formula	symmetry	case	expt.	functional	remark	ionisation energy [eV]
Cd2Hg2SSe3	P3m1	(11-20) surface, 10.7 Å film	-	LDA	-	5.81
Sr2Ag2ZrS5	C2/m	(010) surface, 3.9 Å film	-	TASK	-	6.10
Cs$_{3}$H$_{2}$F(100)	I4/mmm	film 4.3 angstroms in thickness	-	LDA	-	2.83
SrAgBi(11-20)	P6$_{3}$mc	film 9.8 angstroms in thickness	-	HSE06	-	3.69
sodium zinc arsenate(100)	I-4	film 12.8 angstroms in thickness	-	HSEsol	-	8.15
ScBiS$_{2}$(010)	C2/c	film 7.3 angstroms in thickness	-	HSE06	-	4.28
NaAgN$_{2}$O$_{4}$(100)	Fdd2	film 7.7 angstroms in thickness	-	PBEsol	-	5.66
Cd$_{2}$HgS$_{3}$(11-20)	P3m1	film 6.2 angstroms in thickness	-	r²SCAN	-	5.96
Zn2CdTe3	Cmc21	(100) surface, 6.6 Å film	-	r²SCAN	-	5.82
indium(II) sulfide	-	two-dimensional structure	-	rSCAN	-	6.67
LaZrSbO6	P312	(11-20) surface, 8.1 Å film	-	r2SCAN+D3(BJ)-ATM	-	6.90
NaFeGe$_{2}$O$_{6}$(001)	C2/c	film 10.5 angstroms in thickness	-	r²SCAN	not the ground state	6.62
thallium monochloride(001)	Fm-3m	film 9.5 angstroms in thickness	-	r²SCAN	-	5.71
MgCd$_{2}$O$_{3}$(100)	Cmc2$_{1}$	film 5.3 angstroms in thickness	-	LDA	-	5.87
ordered BiSbSe$_{1.5}$Te$_{1.5}$	-	two-dimensional structure	-	PBEsol	-	5.33
ScSeS(110)	P-1	film 11.5 angstroms in thickness	-	LDA	-	5.90
Ca$_{2}$TeCl$_{2}$(11-20)	P-3m1	film 9.0 angstroms in thickness	-	PBEsol	-	4.79
ferruccite (NaBF4)	Cmcm	(100) surface, 10.2 Å film	-	optB88-vdW	doubtful: the cell isn't fully relaxed	9.72
NaPSe$_{3}$(010)	C2/m	film 7.7 angstroms in thickness	-	GAM	-	4.35
Ba$_{4}$SbI$_{5}$(100)	C2/m	film 10.1 angstroms in thickness	-	HSE12	-	4.57
RhAl$_{3}$S$_{6}$(11-20)	R-3	film 6.0 angstroms in thickness	-	PBEsol	-	6.10
HgTl$_{2}$SnI$_{4}$(010)	C2/m	film 9.3 angstroms in thickness	-	r²SCAN	-	5.66
GaAlNAs	Pmn21	(100) surface, 5.2 Å film	-	r²SCAN	-	5.28
Hf$_{4}$SnSe$_{9}$Te	Cm	two-dimensional structure, 1-layer slab	-	r2SCAN+D3(BJ)	-	5.59
rubidium metavanadate(010)	Pbcm	film 22.6 angstroms in thickness	-	r²SCAN	-	6.46
zirconium disulphide(100)	P2$_{1}$/m	film 19.2 angstroms in thickness	ZrS2 (P-3m1): ionisation energy 6.9 eV (single crystal, (001) face, photoemission threshold)	LDA	-	6.19
CsScGeBr$_{6}$(11-20)	P312	film 10.5 angstroms in thickness	-	HSE06	-	6.82
KCdAs	P4/nmm	(100) surface, 11.3 Å film	-	optB88-vdW	-	3.30
TlGeI3	Pnma	(010) surface, 8.6 Å film	-	r²SCAN	-	5.87
beryllium monoxide(110)	F-43m	film 8.1 angstroms in thickness	-	HSE06	-	8.38
Fr$_{2}$Te$_{3}$(110)	Cmc2$_{1}$	film 13.9 angstroms in thickness	-	HSE06	-	4.37
K$_{2}$CdCl$_{4}$(100)	C2/m	film 5.7 angstroms in thickness	-	HISS	-	7.29